DFT results

[LAK] orthorhombic lithium manganese dioxide, biaxially strained by +0.5% in the (010) plane: magnetization M = 0.0 μB per atom
[DFT-PBE] LaTiO3 (P3m1), on the lattice of LaLuO3: magnetization M = 0.2 μB per atom [experiment: unstrained LaTiO3 (phase not stated): saturation moment per atom 0.0014 μB (4.2 K, weak ferromagnet)]
[LDA (VWN)] VSnSe4 (P-3m1): magnetization M = 0.2 μB per atom
[DFT-PBE] HfCoNiSi2 (I-4m2): magnetization M = 0.2 μB per atom
[optB86b-vdW] PdFe (C2/m): magnetization M = 1.6 μB per atom [experiment: Fe0.5Pd0.5 (alloy, Fm-3m): saturation moment per atom 1.586 μB]
[PBE+U] Li4CoTeO6 (C2): magnetization M = 0.2 μB per atom
[AM05] manganese disulphide (Pnnm), uniaxially strained by -0.75% along [100]: magnetization M = 0.0 μB per atom
[PBE+U] fresnoite-type Rb2V3O8: magnetization M = 0.1 μB per atom